monoclinic GeSi2N4(010) surface [P2_1/m, no. 11], d_slab = 4.4 Å by HSE03 -> calculated bandgap energy 1.5 eV
Cr2GaC MAX phase(10-10) surface [P6_3/mmc, no. 194], d_slab = 12.3 Å by DFT (PBEsol) (remark: doubtful: differences from other cells or methods may come from unequal k-meshes, smearings or other settings) -> max. atomic spin moment ms 1.877 μB
tetragonal ScHfCu2 [P4/mmm, no. 123] by DFT (PBEsol) -> a 3.197 Å, unit cell dimension c 6.450 Å, density ρ 8.830 g/cm^3, average nearest-neighbor distance ⟨dNN⟩ 2.762 Å, average nearest-neighbor distance around Cu (CN = 14) 2.961 Å
WC-type WN(11-20) surface, d_slab = 8.6 Å by DFT (PBE) -> surface formation energy 1.7 J/m2
Pb4SnTe5 [C2/m] by DFT (PBEsol) -> a 15.04 Å, lattice parameter b 4.534 Å, unit cell dimension c 11.11 Å, density ρ 7.986 g/cm^3, average nearest-neighbor distance ⟨dNN⟩ 3.186 Å, conventional unit-cell parameter β 119.5 deg
MnP-type NiSi(100) surface, d_slab = 7.6 Å by DFT-LDA -> E_vac − EF 4.9 eV [measured: NiSi (Pnma): work function = 4.84 eV]
tetragonal TiAgAl2 [P4/mmm, no. 123], neutral Al vacancy, supercell size: 32 atoms, reference: pure elements by DFT (PBEsol) -> E_form 1.7 eV
ZrSSe [Imma], Te substituting for Se, 1 in 8 by optB88-vdW (remark: doubtful: it includes the strain energy of another functional's geometry) -> substitution energy 0.8 eV
cubic LuAu2In [Fm-3m, no. 225], Al-on-In substitution, with 25% aluminum by DFT (PBE) -> DOS near EF (about ±0.4 eV) 0.381 states/eV per atom
tetragonal Cd5S2Se2Te [I-4m2, no. 119] by r2SCAN+rVV10 -> direction-averaged hole mass mh (harmonic mean) 0.280 m₀
monoclinic ZrTiGeSi3 [C2, no. 5] by DFT (PBE) -> shortest interatomic distance 2.608 Å
In4PAs3 [P-4m2], Cd substituting for In (next to 2 As and 2 P), 1 in 16 by r2SCAN meta-GGA -> calculated widest band gap in the vicinity of the Fermi level 0.268 eV, calculated energy of the lowest unoccupied state relative to the highest occupied state 0.000 eV
rhombohedral ordered In0.5Ga1.5O3 [R3, no. 146], Si-on-In substitution, 1 of 4 replaced by DFT (PBEsol) -> substitution energy -1.1 eV
CaAl2Si2, (11-20) surface slab, around 8 angstroms thick, outermost calcium swapped out for yttrium by DFT (PBE) -> average nearest-neighbor distance ⟨dNN⟩ 2.595 Å, distance between the outermost atomic planes 6.623 Å, nearest-neighbor distance between a substituted site and the rest of the film 2.826 Å
cubic BAs(110) surface, d_slab = 15.3 Å by DFT-LDA -> surface formation energy 1.9 J/m2
theta-Al2O3 [C2/m], (001) surface, 11.0 Å film by DFT (PBE) -> average nearest-neighbor distance ⟨dNN⟩ 1.781 Å, film thickness measured between the outermost atomic centers 9.953 Å, shortest interatomic distance 1.719 Å
Si2TeS3 [C2] by SevenNet-l3i5 (machine-learned potential) -> polycrystalline transverse sound velocity 2.228 km s⁻¹, Debye temperature from elastic wave velocities 246.9 K
tetragonal TaVC2 [P4/mmm, no. 123], neutral N in an interstitial position, supercell size: 32 atoms by DFT (PBEsol) -> DOS near EF (about ±0.4 eV) 0.438 states/eV per atom
monoclinic In2Ga3AlSb5As [Cm, no. 8] by DFT (PBEsol) -> mean atomic volume 30 Å³ per atom
cubic Laves phase Pt2Y, neutral N in an interstitial position, supercell size: 24 atoms by r2SCAN meta-GGA -> DOS near EF (about ±0.4 eV) 0.528 states/eV per atom
cubic ordered Sc0.25Al0.75N [P-43m, no. 215] by DFT (PBEsol) -> maximum phonon frequency at Γ (simulation cell) 707.9 1/cm, ΔH_mix relative to AlN (F-43m) and ScN (F-43m) 79.40 meV/atom
MoPt2-type VNi2(100) surface, d_slab = 5.0 Å by r2SCAN meta-GGA -> E_vac − EF 4.4 eV
rhombohedral ordered InTe0.5Se0.5 [R3m, no. 160] by PET-OMAD-S+D3(BJ) (machine-learned potential) -> GH 15.04 GPa, Hill-averaged Young's modulus 38.71 GPa, elastic modulus C11 59.80 GPa, elastic modulus C12 23.05 GPa, elastic modulus C13 15.50 GPa, elastic modulus C33 47.54 GPa
monoclinic NaLiV2O6 [C2/c, no. 15] by DFT (PBEsol) -> mean atomic volume 14 Å³ per atom [measured: volume = 13.27 Å³/atom (diffraction)]